Compound  Space group  System  Method  Remark  Result  observed
Ag2AlBSe4  I-4  (100) surface, 8.6 Å film  MACE-MPA-0 (machine-learned potential)  -  surface formation energy 0.56 J/m2  -
SnSi6C (010)  Cm, No. 8  9.1 Å thick layer  r2SCAN meta-GGA  -  calculated band gap 0.00 eV  -
ZnCN2  R-3m, No. 166  neutral F at an interstitial site, 32-atom supercell  B1WC  doubtful: a hybrid seldom loses a moment, so this one has probably kept a false state from its start  calculated largest E_g near the Fermi energy 2.385 eV; calculated gap between the highest occupied and lowest unoccupied levels 0.000 eV; total spin moment per cell 0.000 μ_B; maximum site-projected spin moment 0.000 μ_B  undoped ZnCN2 (I-42d): band gap = 4.32 eV (indirect gap)
Sc3Ir2Sn  P4/mmm, No. 123  neutral Sn antisite on the Ir site, pure-element reservoirs, 24-atom supercell  optPBE-vdW  doubtful: it includes the strain energy of another functional's geometry  formation energy 1.83 eV  -
AgP2BiSe6  R-3, No. 148  two-dimensional crystal, 1 ML  DFT-LDA  doubtful  direction-averaged hole mass m_h (harmonic mean) 0.919 m_e  -
Y3PtAu2In3 (10-10)  P-62m, No. 189  13.3 Å thick layer  DFT (PBEsol)  -  surface formation energy 1.48 J/m2  -
BaCaZn  C2/m  -  PET-MAD-S 1.6 (machine-learned potential)  -  Voigt–Reuss–Hill shear modulus 11.59 GPa; Young's modulus (Voigt–Reuss–Hill average) 28.87 GPa; Hill-averaged Poisson ratio 0.246; longitudinal sound speed in the polycrystalline material 3.133 km/s; transverse sound velocity v_t of the polycrystalline aggregate 1.818 km/s; θ_D from the mean sound velocity 178.1 K  -
CrFe2GaC  P4/mmm, No. 123  neutral Ga antisite on the Fe site, 30-atom supercell  r2SCAN meta-GGA  -  density of states N(E) averaged over approximately E_F ± 0.4 eV 0.619 states/eV per atom; DOS spin polarization near E_F -27.33 %; total spin moment per cell 34.74 μ_B; maximum site-projected spin moment 2.240 μ_B  -